DFT results

According to PET-OMat-S (machine-learned potential), Al3PAsSb (space group P3m1, #156) has an average volume per atom of 24.7 Å^3/atom.
At the RPBE level, HgCd2S3 (space group P63mc, #186) shows an average volume per atom of 26.8 Å^3/atom.
At the DFT-PBEsol level, NiSi (space group P4/mmm, #123) shows a mass density of 6.534 g/cc, a mean NN distance of 2.429 Å, a lattice constant a of 2.829 Å, a c-axis lattice parameter of 2.756 Å and a ⟨d⟩ from the Ni site to its 7 NNs of 2.429 Å. In the lab, NiSi (orthorhombic, Pnma) shows a density of 5.92 g/cm³ (theoretical density).
At the DFT-PBE level, ordered Mg0.5Cd0.5Co2O4 (space group F-43m, #216) shows a calculated direct gap E_g,dir of 0.593 eV.
According to DFT-PBEsol, ordered Ge0.5Sn0.5O2 (space group Pmmm, #47) has a calculated energy gap of 0.68 eV.
According to rSCAN, zinc-blende MgTe has a calculated energy gap of 3.01 eV. In the lab, it shows a band gap of 3.5 eV (quoted in the Experimental column of Table 1).
According to SevenNet-0 (machine-learned potential), AgBi2S3Br (space group P21/m) (-1.2% uniaxial strain along [100]) has an E(ε) − E(0) of 0.187 meV atom⁻¹ and a tension-positive uniaxial stress of -0.200 GPa.
According to PET-OMAD-S+D3(BJ) (machine-learned potential), HfZr2SnS8 (space group C2/m, #12) (biaxially strained by +3% in the (001) plane) has an E(ε) − E(0) of 11.68 meV atom⁻¹ and a half-trace of the in-plane stress tensor (compression negative) of 2.829 GPa.
According to HSE06@PBE, ordered In0.25Al0.75Sb (space group Amm2, #38) (uniaxial strain ∥ [001]: +2%) has a calculated energy gap of 1.25 eV.
According to PBE+D3(BJ), ordered WS1.75Se0.25 (space group P3m1, #156) has an electron effective mass m* of 0.54 m0.
At the DFT-PBE level, Rb2PdC2 (space group P-3m1) (-1.5% biaxial strain in the (0001) plane) shows an E(ε) − E(0) of 2.113 meV atom⁻¹ and a half-trace of the in-plane stress tensor (compression negative) of -0.778 GPa.
At the PBE+U level, Na2CuMnF7 (space group Imma, #74) shows a magnetic moment per atom of 0.27 Bohr magnetons per atom.
At the RPBE level, Cd7Ge (space group P4/mmm, #123) (in the unit cell of Cd7Sn) (remark: doubtful) shows a density of states within about 0.2 eV of the Fermi energy of 0.415 states/eV per atom.
According to DFT-r2SCAN, cuprite-structure Ag2O (P = 2 GPa) (remark: without LO-TO splitting) has a top zone-centre optical mode of 572 1/cm. Measurements on Ag2O (Pn-3m) at ambient pressure find a highest zone-centre phonon of 540 cm⁻¹ (powder, 300 K, far-infrared absorption).
At the MACE-MPA-0 (machine-learned potential) level, VTi3Si4 (space group Pmmm, #47) shows an average volume per atom of 14.0 Å^3/atom.
According to PET-OMat-S (machine-learned potential), TaW5N6 (space group Pm, #6) (biaxially strained by -0.8% in the (001) plane) has an E(ε) − E(0) of 2.286 meV atom⁻¹ and a half-trace of the in-plane stress tensor (compression negative) of -4.449 GPa.
At the DFT (LDA) level, Ta2TiMoS8 (space group Pmm2) shows a density of states within about 0.4 eV of the Fermi energy of 0.593 states/eV per atom.
At the DFT-PBE level, ZnSnO3 (space group R32, #155) (in the unit cell of CdSnO3) shows a mean NN distance of 2.114 Å and a ⟨d⟩ from the Zn site to its 6 NNs of 2.333 Å.
According to DFT-HSE06, TaNbO5 (space group Pm, #6) has a calculated energy gap of 3.43 eV.
At the DFT-PBE level, VMoGe4 (space group P21/m, #11) shows an average volume per atom of 16.0 Å^3/atom.
At the r2SCAN+D3(BJ) level, MgTiO3 (space group P4mm, #99) shows a lattice constant a of 3.685 Å, a c-axis lattice parameter of 4.494 Å, a mass density of 3.271 g/cc and a mean NN distance of 1.875 Å. When MgTiO3 (R-3) is measured, the density is 4 g/cm³.
According to MS2, HfTa3Si4 (space group Pm, #6) has a density of states within about 0.2 eV of the Fermi energy of 0.492 states/eV per atom.
According to DFT (LDA), SrCaZrTiO6 (space group I-4) (+2% uniaxial strain along [100]) has an E(ε) − E(0) of 3.235 meV atom⁻¹ and a tension-positive uniaxial stress of 4.306 GPa.
According to DFT-PBE, Al3P2As (space group P3m1, #156) has an orientationally averaged effective hole mass (harmonic average) of 0.380 m0, a polycrystalline shear modulus in the Voigt-Reuss-Hill approximation of 43.11 GPa, a VRH-averaged elastic modulus E of 109.0 GPa, a C11 of 140.6 GPa and a C12 of 52.10 GPa.